Pb2TeS (P4/mmm) was studied in r2SCAN, where its calculated smallest direct gap equals 0.313 eV.
monoclinic Mg8O16Si3Ti (Pm) was studied in DD-r2SCANH, where its calculated smallest direct gap equals 8.340 eV and its median energy of the optical transitions equals 15.59 eV.
K2SBr3F3 (Fmm2) was studied in HSE06, where its calculated smallest direct gap equals 2.718 eV and its median energy of the optical transitions equals 7.311 eV.
Within rev-vdW-DF2, orthorhombic sulfur(IV) oxide (SO2) (Aea2) ([010] axis strained uniaxially by +2%) is found to have a calculated smallest direct gap of 3.193 eV.
Within DSH, orthorhombic GeHgLi2S2Se2 (Fmm2) (-1% equibiaxial strain in (001)) is found to have a calculated smallest direct gap of 2.747 eV.
Within HSE06, trigonal BeMgSe6Zn4 (P3m1) is found to have a calculated smallest direct gap of 2.737 eV.
In the lab, BN (hexagonal layered, P63/mmc) shows a smallest direct gap of 6.36 eV (film, 300 K, photocurrent excitation spectroscopy). r-BN (R3m) (at 6 GPa) was studied in B3LYP, where its calculated smallest direct gap equals 6.542 eV.
Within PBEsol, orthorhombic AlGa6PSb6 (Imm2) (ε_biax = -3% in the (001) plane, all other strains zero) is found to have a calculated smallest direct gap of 0.452 eV.
As measured, unstrained LaN2OTa (alloy, Imma) has a band gap of 2.0 eV (optical measurement). Within B3PW91, orthorhombic LaN2OTa (Fmmm) (+0.5% equibiaxial strain in (100)) is found to have a calculated smallest direct gap of 2.013 eV.
triclinic C6F8O4 (P-1) (uniaxial [100] strain of +3%, laterally clamped) was studied in B3PW91, where its calculated smallest direct gap equals 4.924 eV.
orthorhombic AsCl6NS2 (Immm) was studied in evGW0@r2SCAN, where its calculated smallest direct gap equals 3.858 eV.
rhombohedral AgF2H (R-3m) (at 8 GPa) was studied in GW (G₀W₀@PBE), where its calculated smallest direct gap equals 3.800 eV.
monoclinic HfO5SeZr (Pm) was studied in r2SCAN50, where its calculated smallest direct gap equals 4.595 eV.
orthorhombic ordered K0.5Na0.5TaO3 (Amm2) (at 10 GPa) was studied in HSE06@PBE, where its calculated smallest direct gap equals 4.321 eV.
As measured, unstrained Sb2S3 (Pnma) has a smallest direct gap of 1.72 eV (single crystal, optical absorption). Within sX-LDA, stibnite antimony(III) sulfide ([001] axis strained uniaxially by -0.75%) is found to have a calculated smallest direct gap of 1.592 eV.
monoclinic ordered Cd0.5Mg0.375Zn0.125S0.25Te0.75 (Cm) (under +4.5% shear between [010] and [100]) was studied in GLLB-SC, where its calculated smallest direct gap equals 1.956 eV.
Within rVV10, monoclinic C2H4N2Te2 (P21/c) (keeping the C2H4N2Se2 lattice) is found to have a calculated smallest direct gap of 0.740 eV.
Within DD-RSH-CAM, monoclinic Cd2MgSSe2 (Cm) is found to have a calculated smallest direct gap of 2.869 eV.
Within r2SCAN+D3(BJ), C10H4F3NO2S (P21/c) (at 2 GPa) is found to have a calculated smallest direct gap of 2.918 eV.
InGaCl6 (C2) was studied in RS-DDH, where its calculated smallest direct gap equals 6.394 eV.
Within HSE06, Sc5AlGaN7 (R3m) is found to have a calculated smallest direct gap of 2.154 eV.
Zr2Pt2S7Se (Cm) (at 4 GPa) was studied in HSE12s, where its calculated smallest direct gap equals 1.657 eV.
Within HSE06, Al5As4Bi (I-4) is found to have a calculated smallest direct gap of 2.229 eV, a shear modulus (Hill average) of 40.41 GPa, a Young's modulus (Hill average) of 101.4 GPa, an elastic constant C11 of 114.8 GPa, an elastic constant C12 of 41.72 GPa and an elastic constant C13 of 50.43 GPa.
Within vdW-DF-C09, GaBAs2 (R3m) is found to have a calculated smallest direct gap of 0.189 eV.
AuTlI4 (C2/m) (at 0.5 GPa) was studied in PBEsol, where its calculated smallest direct gap equals 0.264 eV.
Within HSE06, monoclinic Mg2P4Sr3 (C2/m) (+1% equibiaxial strain in (100)) is found to have a calculated smallest direct gap of 0.567 eV.
As measured, unstrained GaAs (F-43m) has a band gap of 1.42 eV (300 K, bulk). Within HISS, SC16 gallium(III) arsenide ([110] axis strained uniaxially by +1%) is found to have a calculated smallest direct gap of 0.292 eV, an energy relative to the unstrained cell of 0.982 meV/atom and a uniaxial stress, positive in tension of 1.460 GPa.
triclinic ordered Pb2CdO2Br0.5Cl1.5 (P1) was studied in r2SCAN+rVV10, where its calculated smallest direct gap equals 2.864 eV.
KIrSe2 (R-3m) was studied in r2SCAN, where its calculated smallest direct gap equals 1.385 eV.
Within r2SCAN0, orthorhombic ordered Ge0.5Si0.5O2 (Fdd2) ([001] axis strained uniaxially by -1.5%) is found to have a calculated smallest direct gap of 7.613 eV.
Within WC, tetragonal AgAlNaS4Tl (I-4) is found to have a calculated smallest direct gap of 1.398 eV.
monoclinic C10H10F6ClN2P (C2/m) (under +3% shear between [100] and [010]) was studied in r2SCAN+rVV10 (remark: doubtful: the differences between the cells may be largely numerical noise or rounding), where its calculated smallest direct gap equals 4.554 eV.